Calculated properties

| Compound | Symmetry | System | experimental value | Functional | Remark | Result |
|---|---|---|---|---|---|---|
| cubic NV | - | - | - | PBEsol | - | N(E) within ~0.2 eV of E_F 0.815 states/eV per atom; mean carrier speed at the Fermi energy 4.594 10⁵ m/s |
| rutile O2Sn | - | - | band gap 3.7 eV (rutile, 0 K) | PBE | - | calculated min. direct gap 0.680 eV |
| PdSi | Pmmn | - | PdSi (MnP type, Pnma): density 7.693 g/cm³ (X-ray density) | LDA | - | ρ 8.155 g/cm3; average nearest-neighbor distance ⟨d_NN⟩ 2.479 angstrom; lattice constant a 2.894 angstrom; unit-cell parameter b 4.505 angstrom; c 4.201 angstrom; avg. NN distance at the Pd site (7 neighbors) 2.580 angstrom |
| C5Ta2V2W | R-3m | - | - | r²SCAN+rVV10 | doubtful: it includes the strain energy of another functional's geometry | ΔE_f -0.44 eV/atom |
| Ni4PtSi5 | P4/mmm | - | - | PBE | - | N(E) within ~0.2 eV of E_F 0.347 states/eV per atom |
| WHfV2O8 | Cmmm | - | - | PET-OMat-S (machine-learned potential) | - | volume 11.6 Å³ per atom |
| ScSbSeTe2 | R3m | - | - | PBE+D3(BJ) | - | volume 27.7 Å³ per atom |
| NaCl-type BrNa | - | - | volume 26.64 Å³/atom (diffraction) | MACE-MPA-0 (machine-learned potential) | - | volume 27.6 Å³ per atom |
| LuNbO4 | P21 | - | - | PBE | doubtful | reciprocal of the direction-averaged inverse hole effective mass 2.256 m_0 |
| CdLi3 | Fm-3m | - | - | vdW-DF2 | - | softest optical mode frequency at q = 0 (negative if unstable) 174.2 cm^-1 |
| BaCl2 | Pnma | -0.75% biaxial strain in the (100) plane | unstrained BaCl2 (Pnma): volume 29.24 Å³/atom (diffraction) | MACE-MPA-0 (machine-learned potential) | - | volume 30.6 Å³ per atom |
| Ti3Zn | Pm-3m | - | - | PBEsol | - | density of states at the Fermi level 0.957 states/eV per atom; mean carrier speed at the Fermi energy 1.992 10⁵ m/s; polycrystalline shear modulus in the Voigt-Reuss-Hill approximation 58.43 GPa; Hill-averaged Young's modulus 150.9 GPa; stiffness matrix element C11 181.8 GPa; stiffness matrix element C12 89.75 GPa |
| GaIn2P3 | I-4m2 | lattice fixed to that of In2GaAs3 | - | PBE | - | softest optical mode frequency at q = 0 (negative if unstable) 65.78 cm^-1 |
| HgSe2Zn | P3m1 | - | - | RPBE | - | volume 28.3 Å³ per atom |
| AlCuPt2 | P4/mmm | +1.5% uniaxial strain parallel to [110] | - | PBE | - | volume 14.2 Å³ per atom |
| InN | - | +0.5% equibiaxial strain in (11-20) | unstrained InN (P63mc): density 6.81 g/cm³ (298 K); unstrained InN (hexagonal, P63mc): a = 3.54, c = 5.705 Å | PBEsol | - | lattice constant a 3.548 angstrom; c 5.745 angstrom; ρ 6.864 g/cm3; average nearest-neighbor distance ⟨d_NN⟩ 2.160 angstrom; shortest bond length from N to its first coordination sphere 2.160 angstrom; longest N bond length in the first coordination shell 2.171 angstrom |